Calculated properties

| formula | space group | case | experiment | functional | remark | average volume per atom [Å^3/atom] |
|---|---|---|---|---|---|---|
| ZnGa2SnN4 | I-42m | - | - | PET-OMat-S (machine-learned potential) | - | 13 |
| Mg2CdZnTe4 (magnesium cadmium zinc telluride) | Cm | uniaxial strain ε = -1.5% along [010] | - | DFT-PBEsol | - | 32 |
| Ti-Ga-Al compound TiGaAl2 | I4/mmm | - | - | DFT (r2SCAN) | - | 16 |
| Pt-Cu-Ag compound Pt2Cu5Ag | I4/mmm | - | - | PET-OMAD-S (machine-learned potential) | - | 13 |
| Ti-Pd compound Ti5Pd | Cmmm | uniaxial strain ε = +3% along [100] | - | DFT (LDA) | - | 16 |
| KRb3BrCl3F4 | Amm2 | - | - | DFT-PBEsol | - | 24 |
| Nb-Ir-Zn compound NbIrZn | Cmcm | - | - | DFT-PBEsol | - | 15 |
| calcium magnesium oxide (CaMgO2) | P4/nmm | - | - | MACE-MPA-0+D3(BJ) (machine-learned potential) | - | 13 |
| LiBaSrCuO4 | Pmmm | - | - | DFT-PBEsol | - | 14 |
| V-Ru-Hg compound VRu2Hg | Fm-3m | under 10 GPa | - | HISS+SOC | - | 14 |
| KCuS | P-6m2 | - | - | PET-OMat-S (machine-learned potential) | - | 22 |
| Hf2SnSe6 (hafnium tin selenide) | R-3 | - | - | HSE06+D3(BJ) | - | 24 |
| Pt-Zn compound PtZn3 | I4/mmm | - | - | HSE03+SOC | - | 14 |
| LiCa2AgBr6 (lithium calcium silver bromide) | R3 | uniaxial strain ε = +1.5% along [1-100] | - | hybrid DFT (HSE06) | - | 29 |
| BeHg3TeS3 | R3m | - | - | DFT (LDA) | - | 23 |
| Mg-Sn compound MgSn5 | P-62m | uniaxial strain ε = +2.25% along [0001] | - | optB88-vdW | - | 29 |
| CaSnS2 (calcium tin sulfide) | P4/nmm | P21/m before relaxation | - | DFT (r2SCAN) | - | 24 |
| Ti-Nb-Mo compound TiNbMo2 | Pm | - | - | revTPSS | - | 16 |
| 2H-tin disulfide | - | uniaxial strain ε = -0.8% along [11-20] | - | r2SCAN+rVV10 | - | 23 |
| CaNiAlSi2 (calcium nickel aluminum silicide) | I-4m2 | - | - | MACE-MPA-0 (machine-learned potential) | - | 17 |
| Er-Au-Cu compound ErAuCu4 | F-43m | - | - | DFT-PBEsol | - | 14 |
| γ-germanium nitride | Fd-3m | under 10 GPa | - | DFT-PBEsol | - | 10 |
| WCdInF6 (tungsten cadmium indium fluoride) | P312 | - | - | vdW-DF-cx | doubtful: the cells may be in different spin or electronic states, so their differences needn't come from the stated change | 20 |
| magnesium oxide (MgO) | P42/mnm | - | MgO (Fm-3m): volume 9.34 Å³/atom (diffraction) | DFT (r2SCAN) | - | 12 |
| wurtzite boron phosphide | - | uniaxial strain ε = -1.2% along [0001] | unstrained BP (F-43m): volume 11.77 Å³/atom (diffraction) | MACE-MPA-0 (machine-learned potential) | - | 12 |
| Cs5AgCl4 (cesium silver chloride) | I4/mmm | uniaxial strain ε = +0.8% along [001] | - | hybrid DFT (HSE06) | - | 46 |
| NiAs-type VS | P63/mmc | - | volume 14.21 Å³/atom (diffraction) | hybrid DFT (HSE06) | - | 13 |
| W-Ir-Ni compound W2IrNi | Pmm2 | uniaxial strain ε = -3% along [100] | - | HSE12s | - | 14 |
| MgY3Si2 (magnesium yttrium silicide) | P4/mmm | - | - | hybrid DFT (HSE06) | - | 23 |
| Al5N2P3 | R3m | - | - | DFT (r2SCAN) | - | 16 |
| In-Al-Bi compound In3AlBi4 | P-43m | - | - | DFT (r2SCAN) | - | 37 |
| Hf4AuC2As | P-6m2 | - | - | DFT-PBEsol | - | 16 |